1. monoclinic GeSSe [Pm]: rev-vdW-DF2 E_f -0.22 eV atom⁻¹
2. BaTaP2 [R-3m]: HSE06 hybrid DFT near-Fermi-level density of states (DOS, window half-width ≈ 0.2 eV) 0.484 states/eV per atom, average band velocity magnitude at EF 4.992 10⁵ m/s
3. cubic Y2PdAg [Fm-3m]: DFT (PBEsol) near-Fermi-level density of states (DOS, window half-width ≈ 0.2 eV) 0.727 states/eV per atom, average band velocity magnitude at EF 5.122 10⁵ m/s, GH 29.96 GPa, Hill Young's modulus EH 80.62 GPa, elastic tensor component C11 121.4 GPa, elastic tensor component C12 69.99 GPa
4. tetragonal Hg2MgSTe2 [I-4m2], +1% biaxial strain in the (110) plane, other dimensions held: HSE06 hybrid DFT calculated minimum direct energy gap 0.902 eV, energy relative to the unstrained structure 1.742 meV per atom, mean in-plane normal stress in the tension-positive convention 0.894 GPa
5. tetragonal Sr2AgBi [P4/mmm], started as P4/mmm (form 1): HSE12s near-Fermi-level density of states (DOS, window half-width ≈ 0.2 eV) 0.405 states/eV per atom, average band velocity magnitude at EF 8.342 10⁵ m/s
6. KSnP [P63mc]: r2SCAN meta-GGA atomic volume 29.6 Å^3/atom
7. orthorhombic Ca4Ir2RhPtN4 [Fmmm]: BLYP near-Fermi-level density of states (DOS, window half-width ≈ 0.4 eV) 0.356 states/eV per atom
8. monoclinic C2H8FN4O4P [Cc], -1.5% uniaxial strain along [001], other dimensions held: HSE06+D3 calculated minimum direct energy gap 6.691 eV, energy relative to the unstrained structure 0.390 meV per atom, uniaxial stress (tension positive) -0.332 GPa
9. hexagonal CrRhAs [P-62m], spins parallel: r2SCAN meta-GGA atomic volume 15.1 Å^3/atom [lab value: CrRhAs (P-62m): volume = 14.58 Å³/atom (diffraction)]
10. monoclinic TaMo2W3Al2 [C2]: PET-OMat-S (machine-learned potential) atomic volume 15.9 Å^3/atom
11. hexagonal TiNi5 [P63/mmc]: HSE06 hybrid DFT (remark: doubtful: it includes the strain energy of another functional's geometry) total energy with respect to the Cmmm structure 162.7 meV per atom
12. cubic Ca2AlNbO6 [Fm-3m], on the lattice of Sr2AlNbO6: r2SCAN meta-GGA bulk modulus B 156 GPa